First-principles data

formula; symmetry; system; functional; result; observed
Cr2Br7Cl; Cm, #8; -; PBEsol; computed band gap 0.2 eV; -
NaIF; I4/mmm, #139; -; r²SCAN; volume 24 Å³/atom; -
Li2PtAl; F-43m, #216; -; LDA; "elastic constant C44 72.43 GPa; Poisson's ratio (Hill average) 0.309; longitudinal speed of sound in a polycrystal 4.580 km/s; transverse speed of sound in a polycrystal 2.410 km/s; elastic Debye temperature 340.2 K"; -
KIn3P2Te2; P-4m2; -; PBEsol; formation energy -0.4 eV/atom; -
LaCuF6; R-3m, #166; cell parameters taken from AcCuF6; r2SCANh; computed band gap 2.8 eV; -
KTlO; C2/m, #12; uniaxially strained by -3.6% along [010]; PBEsol; "lattice constant a 13.00 Å; lattice constant b 3.475 Å; lattice constant c 6.298 Å; density 6.371 g/cm³; mean distance to the nearest neighbour 2.449 Å; shortest distance from Tl to its first shell of neighbours 2.362 Å"; KTlO (C2/m): a = 12.87, b = 3.621, c = 6.286 Å (structure determination, on the paper's own axes)
CdAl2O4 (cadmium aluminate); P-42m, #111; -; HSE06; "density 4.149 g/cm³; mean distance to the nearest neighbour 1.835 Å; lattice constant a 4.227 Å; lattice constant c 5.161 Å; mean distance from the Al site to its 4 nearest neighbours 1.774 Å"; -
Fe6NiIrAl8; I4/mmm, #139; -; PET-OMat-S (machine-learned potential); volume 12 Å³/atom; -
W3Se2Te4; P-6m2, #187; -; rev-vdW-DF2; computed smallest direct gap 0.499 eV; -
RuNiAl2; P4/mmm; -; HSE06; volume 13 Å³/atom; -
MgCdS2; P3m1; +2% biaxial strain in the (10-10) plane; PET-OMAD-S (machine-learned potential); volume 24 Å³/atom; -
Y2WCo2; Immm, #71; -; LDA; density of states within about 0.2 eV of the Fermi level 0.882 states/eV per atom; -
TaCo6Ge5; Cmmm, #65; -; r²SCAN; magnetic moment 0.5 μB/atom; -
HfTiNbGa; P4mm; on the lattice of HfTiNbSn; PBEsol; "density of states within about 0.2 eV of the Fermi level 1.146 states/eV per atom; mean Fermi velocity 3.040 10⁵ m/s; shear modulus (Hill average) 36.12 GPa; Young's modulus (Hill average) 95.55 GPa; elastic constant C11 117.1 GPa; elastic constant C12 79.69 GPa"; -
Sc2NiCu2; I4/mmm; -; r²SCAN; formation energy -0.3 eV/atom; -
RbPtO6I; P312; -; PBEsol; volume 17 Å³/atom; -